* HfSn3O8 [Pmma]: r2SCAN shear modulus 100 GPa, Young's modulus 260 GPa
* cinnabar (HgS) [P3121]: HSE06 calculated band gap 2.21 eV [measured: band gap = 2.1 eV (red form)]
* K4Mg3BeTe4Cl4 [P1]: r2SCAN net magnetic moment 0.00 μB per atom
* Y2IrO6 [P42/mnm]: r2SCAN bulk modulus 169 GPa
* Zn30OTe24S5 [Cm]: HSEsol calculated band gap 1.41 eV
* In4TeSe5 [P1]: r2SCAN bulk modulus 23 GPa
* (100) Sc2Os surface [Pnma]: r2SCAN surface energy 1.42 J/m²
* alpha-SnSe: r²SCAN+rVV10 bulk modulus 31 GPa [measured: bulk modulus = 31.1 GPa (alpha-SnSe, GeS type, orthorhombic Pnma, synchrotron powder XRD in DAC)]
* MgCdAs4 [P21/c]: r2SCAN volume 27.2 Å³ per atom
* CuCo2PdTe6 [P-31m]: r2SCAN formation energy -0.17 eV per atom
* Tl2CaSe2 [R-3m], sodium substitutional on calcium (NaCa): the study of a defect (r²SCAN+rVV10, against HSE06's band edges) defect's formation energy in mid-gap, under the growth that favours it -0.98 eV
* BaV4O10 [C2/m]: r2SCAN largest atomic moment 0.44 μB, magnetisation 0.00 T, lead of parallel spins over the best other order -1 meV per magnetic atom
* Li2Ag3Zn2AlF12 [I41/a]: r2SCAN volume 12.5 Å³ per atom
* Sr6YAl(BO3)6 [R-3]: DD-RSH-CAM with spin-orbit coupling calculated band gap 8.89 eV
* CaAcGe3 [Cmcm], (131) surface: r2SCAN work function 3.52 eV
* RbGa3O5 [P212121]: r2SCAN hole self-trapping energy 0.83 eV, depth of the self-trapped hole's level 2.02 eV
* Be3GeTe5 [P1], (100) surface: r²SCAN+rVV10 (remark: may be polar) surface energy 0.53 J/m²
* (0001) LiMgPtGa surface [P-3m1]: r²SCAN+rVV10 work function 2.87 eV
* Sb2O3 [Cmcm]: r2SCAN density 4.75 g/cm³, energy above competing phases 57 meV/atom, cohesive energy 4.07 eV/atom [measured: Sb2O3 (phase not stated): cohesive energy = 4.0547 eV per atom (0 K); Sb2O3 (valentinite, Pccn): density = 5.67 g/cm³]
* ZnScInSnO6 [R3]: r2SCAN bulk modulus 181 GPa
* Sr2Sb2O7 [Fd-3m]: r²SCAN+rVV10 shear modulus 94 GPa, Young's modulus 234 GPa
* InO(OH) [Pmn21]: HSE06 formation energy -1.43 eV per atom
* WRe2Rh3 [P2/c]: r2SCAN density 16.85 g/cm³, energy above competing phases 14 meV/atom, cohesive energy 6.78 eV/atom, states at Fermi level 0.47 per eV per atom
* PbSiO3 [P2/c]: HSE06 net magnetic moment 0.00 μB per atom
* BaCuScS3 [Cmcm], neutral vacancy on the sulfur sublattice (VS), S-rich: r2SCAN formation energy 3.71 eV
* CaBi4Si3O13 [P63], (0001) surface: r2SCAN surface energy 0.92 J/m²
* CdAu2O4 [I41/a]: r²SCAN+rVV10 volume 12.5 Å³ per atom
* TiIr4Zn3 [Im-3m]: r2SCAN formation energy -0.48 eV per atom
* Hf29TiO32N18 [Cm]: HSE06 calculated band gap with spin-orbit coupling 1.32 eV
* MgNi2O3(O2) [Cmcm]: r2SCAN (remark: the magnetic order is undecided) net magnetic moment 0.00 μB per atom
* Sc5As4Te [Immm]: r2SCAN volume 21.5 Å³ per atom
* TiAl [C2/m]: r2SCAN bulk modulus 116 GPa, shear modulus 72 GPa, Young's modulus 178 GPa [measured: TiAl (P4/mmm): shear modulus = 61.6 GPa (single crystal, unrelaxed, resolved on {111}<11-2> slip system, from measured elastic constants), Young's modulus = 176 GPa (polycrystal, 298 K, stoichiometric binary); TiAl (γ, P4/mmm): bulk modulus = 110 GPa (298 K)]